GGA-PBEsol gives SnPbSi6 (space group P-42m) a volume per atom of 24.0 Å³ per atom.

PET-MAD-S 1.6 (machine-learned potential) predicts that tetragonal CuGaRbAs$_{2}$ (space group P$\bar{4}$m2) (pressurized to 4 GPa) has a volume per atom of 24.1 Å³ per atom.

PBE+D3(BJ) gives trigonal PtTaS$_{2}$Se$_{2}$ (space group P$\bar{3}$m1) (biaxial ε$_{∥}$ = -0.5%, (0001) plane) a volume per atom of 19.6 Å³ per atom.

GGA-PBEsol gives tetragonal AgScCs$_{2}$Cl$_{6}$ (space group P4/mmm) (P4/mmm configuration, 33% heteroatomic pairs) a volume per atom of 28.2 Å³ per atom.

r²SCAN predicts that tetragonal Ca$_{4}$CCl$_{4}$ (space group I4/mmm) has a volume per atom of 21.9 Å³ per atom.

GGA-PBE gives monoclinic NiPt$_{2}$IrSi$_{4}$ (space group Pm) (pressurized to 4 GPa) a volume per atom of 14.1 Å³ per atom.

GGA-PBE predicts that tetragonal ordered Sc$_{0.5}$In$_{0.5}$N (space group P4/nmm) has a volume per atom of 12.3 Å³ per atom.

PET-OMat-S (machine-learned potential) predicts that hexagonal SnTi$_{2}$ (space group P6$_{3}$/mmc) (biaxial ε$_{∥}$ = +1%, (0001) plane) has a volume per atom of 18.7 Å³ per atom. When unstrained SnTi2 (P63/mmc) is measured, the volume is 17.81 Å³/atom (diffraction).

PET-OMAD-S (machine-learned potential) gives GeSc2Se2Te2 (space group I-4m2) a volume per atom of 25.6 Å³ per atom.

LDA predicts that orthorhombic ordered Ti$_{0.5}$Hf$_{0.5}$WSi$_{2}$ (space group Pmm2) (biaxial ε$_{∥}$ = -1.2%, (001) plane) has a volume per atom of 14.9 Å³ per atom.

PET-OMat-S (machine-learned potential) gives RuCo (space group Cmmm) a volume per atom of 12.9 Å³ per atom.

GGA-PBEsol predicts that monoclinic In$_{6}$Se$_{7}$ (space group P2$_{1}$/m) has a volume per atom of 25.3 Å³ per atom. Measurements on In6Se7 (P21) find a volume of 25.55 Å³/atom (diffraction).